RbAuI₃ (C2/m) by optB86b-vdW => enthalpy of formation -0.67 eV per atom
SbSeI (Pnma) by optB86b-vdW => enthalpy of formation -0.33 eV per atom [lab value: formation enthalpy = -77.31 kJ/mol (powder, 298 K, electromotive force)]